Simulation summary

Ba2P7I (P21/m), (111) surface; DFT-r2SCAN; surface energy per unit area: 0.28 J/m^2
CdBaS2 (Pmc2_1); r²SCAN+rVV10; volume: 27.4 Å³ per atom; vs measured: CdBaS2 (Pnma): volume = 26.38 Å³/atom (diffraction)
Cd4ZnTe5 (R3m), (11-20) surface; r²SCAN+rVV10; surface energy per unit area: 0.36 J/m^2
InYSe2 (R-3m); DFT-HSE06; theoretical direct band gap: 2.06 eV